Calculated properties

[r2SCAN-L] KRb4H5 (space group R-3m, no. 166): volume per atom = 25.4 Å3/atom
[r²SCAN] PtMn (space group P4/mmm), +1.5% biaxial strain in the (110) plane: volume per atom = 15.0 Å3/atom; vs measured: unstrained PtMn (P4/mmm): volume = 14.66 Å³/atom (diffraction)
[r²SCAN] zinc-blende beryllium sulfide (space group F-43m, no. 216), (110) plane strained biaxially by -1.5%: volume per atom = 14.1 Å3/atom
[SOGGA] AlGa3Sb4 (space group Amm2, no. 38): volume per atom = 28.4 Å3/atom
[PET-OMat-S (machine-learned potential)] RbCu3S2 (space group C2/m): volume per atom = 18.9 Å3/atom
[r2SCAN+D4] MgSiF6 (space group Fm-3m): volume per atom = 12.2 Å3/atom
[PET-MAD-S 1.6 (machine-learned potential)] C40 tantalum disilicide (space group P6_422, no. 181): volume per atom = 14.2 Å3/atom; vs measured: volume = 14.47 Å³/atom (diffraction)
[MS-PBEl] α-zinc pyrovanadate (remark: doubtful: the cell may not be fully relaxed): volume per atom = 13.9 Å3/atom; vs measured: Zn2V2O7 (C2/m): volume = 12.71 Å³/atom (diffraction)
[r²SCAN] CoAu7 (space group Fm-3m, no. 225) (remark: not the ground state): volume per atom = 17.0 Å3/atom
[GGA-PBEsol] Ni2ZrSi2 (space group I4/mmm, no. 139), (001) plane strained biaxially by +1.2%: volume per atom = 13.6 Å3/atom; vs measured: unstrained Ni2ZrSi2 (I4/mmm): volume = 13.61 Å³/atom (diffraction)
[r2SCAN+rVV10] TlGaMgSe2Te2 (space group C2, no. 5): volume per atom = 30.2 Å3/atom
[PET-OMAD-S (machine-learned potential)] Mg2AuAg (space group Fm-3m): volume per atom = 17.4 Å3/atom
[SOGGA] ZrHfGa6 (space group P4/mmm): volume per atom = 16.5 Å3/atom
[WC] Cu2ZrY (space group Fm-3m, no. 225): volume per atom = 18.1 Å3/atom
[PET-MAD-S 1.6 (machine-learned potential)] Ga3ZnPt2Mg3 (space group P-62m, no. 189): volume per atom = 16.2 Å3/atom
[GGA-PBEsol] rock-salt InAs (space group Fm-3m), -2% biaxial strain in the (001) plane: volume per atom = 21.8 Å3/atom; vs measured: unstrained InAs (F-43m): volume = 27.79 Å³/atom (diffraction)